At the DFT-HSE06 level, SrAg2SnS3Se [P1] (-0.75% uniaxial strain along [010]) shows a volume per atom of 25.1 Å^3/atom.
At the PET-OMat-S (machine-learned potential) level, CaNiSn [P4/nmm] (-2% uniaxial strain along [001]) shows a volume per atom of 22.6 Å^3/atom.
According to DFT-r2SCAN, LuTaSe4 [P2/c] (at 1 GPa) has a volume per atom of 24.2 Å^3/atom.
According to BEEF-vdW, CrRuFe₂ [P4/mmm] (+0.8% uniaxial strain along [110]) (remark: doubtful) has a volume per atom of 12.4 Å^3/atom.
At the GFN1-xTB (tight binding) level, GeSi₅ [P3m1] (-1.2% uniaxial strain along [11-20]) shows a volume per atom of 22.2 Å^3/atom.
According to MACE-MPA-0 (machine-learned potential), Pt5Ag [P4/mmm] has a volume per atom of 16.0 Å^3/atom.
At the DFT-r2SCAN level, Cd3S2Te [Cm] (+4.5% biaxial strain in the (001) plane) shows a volume per atom of 29.9 Å^3/atom.
According to rVV10, C4S6 [P21/c] (at 3 GPa) has a volume per atom of 16.5 Å^3/atom.
According to SevenNet-0 (machine-learned potential), tarbuttite (HZn₂PO₅) has a volume per atom of 11.3 Å^3/atom. Experimentally, HZn2PO5 (P-1) has a volume of 10.82 Å³/atom (diffraction).
At the DFT (LDA) level, NbMoAuAl₅ [Pmm2] shows a volume per atom of 15.1 Å^3/atom.
According to PET-MAD-S 1.6 (machine-learned potential), MnP-type molybdenum monoarsenide (-0.75% uniaxial strain along [010]) has a volume per atom of 16.3 Å^3/atom.
According to DFT-PBEsol, tellurium [P3₁21] (remark: doubtful: it relaxed to a cell whose proportions differ from the given one's by over 8%) has a volume per atom of 31.7 Å^3/atom. In the lab, it shows a volume of 33.94 Å³/atom (diffraction).
At the DFT-r2SCAN level, Ni₃ZnO₇ [R3̄] shows a volume per atom of 10.1 Å^3/atom.
At the GFN1-xTB (tight binding) level, Nb₂WMoSe₈ [Pmm2] (+0.75% uniaxial strain along [100]) (remark: doubtful: it relaxed to a cell whose proportions differ from the given one's by over 8%) shows a volume per atom of 18.6 Å^3/atom.
According to DFT-PBEsol, C₃Ge₁₂Si [R3m] has a volume per atom of 18.3 Å^3/atom.
At the r2SCAN+rVV10 level, W₂N₃I₃ [Pm] shows a volume per atom of 23.8 Å^3/atom.